Computed values

According to PET-OMat-S (machine-learned potential), Sr$_{2}$AlTaO$_{6}$ [C2/m] (+3% uniaxial deformation along [010], cell otherwise fixed) has a strain-induced change in total energy of 9.954 meV/atom and a uniaxial stress σ (positive in tension) of 8.540 GPa.
According to r2SCAN, TaNbO5 [Pm] (at 3 GPa) has a length of lattice vector a of 3.824 Å, a unit-cell edge length b of 3.843 Å, a c-axis lattice parameter of 6.765 Å, a ρ of 6.148 g cm⁻³, an average nearest-neighbor distance of 1.916 Å and a shortest Ta–neighbor distance in the first coordination shell of 1.922 Å.
According to GFN1-xTB (tight binding), SC16 GaAs (-3% equibiaxial strain in (111)) has a V/N of 21.2 Å³/atom. When unstrained GaAs (F-43m) is measured, the volume is 22.59 Å³/atom (diffraction).
At the PBEsol level, PtPdGe$_{2}$ [P2$_{1}$/m] shows a D(E) averaged from about 0.2 eV below to about 0.2 eV above E$_{F}$ of 0.259 states/eV per atom.
According to PBE+D3(BJ), ordered Hf$_{0.8}$Zr$_{0.2}$Se$_{2}$ [P-3m1] (-1.2% equibiaxial strain in (0001)) has a V/N of 23.8 Å³/atom.
According to PBEsol, CsYCdSe$_{3}$ [Cmcm] (applied [010]–[001] shear of +3.6%) has a hole effective mass (harmonic mean over directions) of 0.445 m_e, a strain-induced change in total energy of 0.925 meV/atom and a σ$_{shear}$ of 0.273 GPa.
According to PBEsol, hexagonal Na$_{3}$Bi [P6$_{3}$/mmc] has a length of lattice vector a of 5.407 Å, a c-axis lattice parameter of 9.622 Å, a ρ of 3.789 g cm⁻³ and an average nearest-neighbor distance of 3.161 Å. In the lab, it shows a = 5.459, c = 9.674 Å (Na3As type) and a density of 3.7 g/cm³.
At the PBEsol level, Al2AsSb [P-4m2] (+2% uniaxial strain along [110]) (remark: without LO-TO splitting) shows a maximum zone-center phonon frequency (no LO-TO splitting) of 352 cm^-1.
At the MACE-MPA-0+D3(BJ) (machine-learned potential) level, CuAu-ordered AgInSe$_{2}$ (+1.5% equibiaxial strain in (110)) shows a strain-induced change in total energy of 0.666 meV/atom and an average of the two in-plane principal stresses (tension taken as positive) of 0.259 GPa.
According to CHGNet 0.3.0+D3(BJ) (machine-learned potential), Ba$_{2}$TiSnO$_{6}$ [Pmm2] (-2% equibiaxial strain in (001)) has a V/N of 13.5 Å³/atom.
According to PET-OMat-S (machine-learned potential), Mg$_{4}$CuSe$_{5}$ [I4/mmm] (-0.75% equibiaxial strain in (001)) has a V/N of 20.0 Å³/atom.
At the PET-OMat-S (machine-learned potential) level, FeBC [P6$_{3}$mc] shows a V/N of 7.8 Å³/atom.
According to LDA, CoAl [Cm] (remark: doubtful) has a formation energy of -0.45 eV atom⁻¹. When CoAl (Pm-3m) is measured, the formation enthalpy is -110 kJ/mol.
At the PBE level, ordered Sc$_{0.75}$Al$_{0.25}$N [Pm] (-1% equibiaxial strain in (010)) shows a calculated E$_{g}$ of 0.97 eV.
At the revPBE level, In$_{2}$AlSbAs$_{2}$ [P3m1] shows a V/N of 30.7 Å³/atom.
According to PET-OMAD-S (machine-learned potential), In$_{3}$GaP$_{2}$As$_{2}$ [R3m] has a C$_{44}$ of 25.30 GPa, a Poisson's ratio (Voigt–Reuss–Hill average) of 0.295, a theoretical Vickers hardness (H$_{v}$, empirical model) of 4.350 GPa, a polycrystalline longitudinal sound velocity of 4.405 km s⁻¹, a shear sound speed (polycrystalline) of 2.375 km s⁻¹ and a Debye temperature (elastic) of 268.4 K.